Computed values

Compound & Symmetry & System & Theory & Remark & Energy of formation [eV/atom] & lab value \\
\hline
HgZnTe2 & P3m1 & - & PBEsol & - & -0.24 & - \\
YZn2 & Fd-3m & - & r2SCAN & - & -0.39 & YZn2 (Imma): formation enthalpy -143.8 kJ/mol (powder, 298 K, zinc vapour pressure by dew point) \\
ordered RbBr0.5I0.5 & P4/mmm & - & PET-MAD-S 1.6+D3(BJ) (machine-learned potential) & - & -2.03 & - \\
ordered ScIn0.5Al0.5O3 & R3 & R3 ordering, 23% unlike pairs & SevenNet-l3i5 (machine-learned potential) & - & -2.85 & - \\
GaAl4BN6 & P3m1 & - & WC & doubtful: it includes the strain energy of another functional's geometry & -1.35 & - \\
alpha-quartz SiO2 & P3221 & - & rSCAN & - & -3.07 & formation enthalpy -911 kJ/mol, or -3.15 eV/atom (α-quartz, 298 K) \\
fresnoite K2V3O8 & - & - & PBE+U & - & -2.45 & - \\
WC & Cmcm & - & optB86b-vdW & doubtful: it includes the strain energy of another functional's geometry & 0.33 & WC (P-6m2): formation enthalpy -37.7 kJ/mol (298 K) \\
FeCl2 & - & 2D sheet & PET-OMat-S (machine-learned potential) & - & -0.90 & - \\
MoAs2 & Pa-3 & - & LAK & doubtful: it includes the strain energy of another functional's geometry & 0.24 & - \\
NbMoSeSTe2 & P3m1 & - & PET-OMat-S (machine-learned potential) & doubtful: it includes the strain energy of another functional's geometry & -0.55 & - \\
Ge3TiO8 & P-43m & - & rSCAN & doubtful: it includes the strain energy of another functional's geometry & -1.71 & - \\
cubic perovskite PbTiO3 & - & relaxed from Pmmm & PBE & - & -2.27 & PbTiO3 (P4mm): formation enthalpy -1195 kJ/mol, or -2.4765 eV/atom (298 K) \\
Ti4WC5 & R-3m & - & PBEsol & - & -0.76 & - \\
CrZrCN & Cm & - & PBEsol & - & -0.79 & - \\
SnMgO2 & P21/m & - & r2SCAN+rVV10 & - & -2.01 & - \\
ZrGeO4 & P-4m2 & - & PBEsol & - & -2.42 & - \\
VNbCB & R3m & - & LDA & - & -0.55 & - \\
SrAl2B2Se7 & R32 & - & PBEsol & - & -0.56 & - \\
γ-GeTe & Pnma & - & MACE-MPA-0 (machine-learned potential) & doubtful: it includes the strain energy of another functional's geometry & -0.10 & GeTe (R3m): formation enthalpy -49.5 kJ/mol (powder, 298 K) \\
ordered Si0.75Ge0.25O2 & Cm & - & PBE & doubtful: it includes the strain energy of another functional's geometry & -2.21 & - \\
Cs2CdSnBr5Cl & Amm2 & - & PBEsol & - & -1.38 & - \\
InB2AlN4 & P3m1 & - & MACE-MPA-0 (machine-learned potential) & - & -0.44 & - \\
CdGa2Pb2 & Cmmm & - & LDA & doubtful: it includes the strain energy of another functional's geometry & 0.19 & - \\